- ordered Ta₀.₅Nb₀.₅N (space group No. 44): revPBE frequency of the lowest Γ-point optical mode (negative values denote imaginary frequencies) 187.0 cm⁻¹
- MgIr₂O₄ (space group No. 227), (001)-plane biaxial strain: +3%, cell clamped out of plane: PET-OMAD-S (machine-learned potential) E(ε) − E(0) 23.75 meV per atom, direction-averaged in-plane stress σip (positive for tension) 10.17 GPa
- NiFe (space group No. 99), input structure: Cmm2, No. 35: GGA-PBE density of states within about 0.2 eV of the Fermi energy 0.776 states/eV per atom, spin polarization P close to the Fermi level -45.09 %, largest local spin magnetic moment μ_spin 2.649 μ_B, total energy with respect to the P4mm structure -0.65 meV per atom; vs observed: NiFe (alloy, Fm-3m): ordered moment 2.6 μB (for Fe, neutron diffuse scattering)
- InGa₄AlP₆ (space group No. 146), under biaxial strain of +2% in the (0001) plane: HSE06@PBE calculated lowest direct band-gap energy E_dir 1.730 eV